DFT results

## AlAs
PBEsol results
atomic volume: 22.8 Å³ per atom
lab value: volume = 22.67 Å³/atom (diffraction)

## HfSn2TiS8 (space group C2/m), +3.6% biaxial strain in the (001) plane
HSE06 results
atomic volume: 23.9 Å³ per atom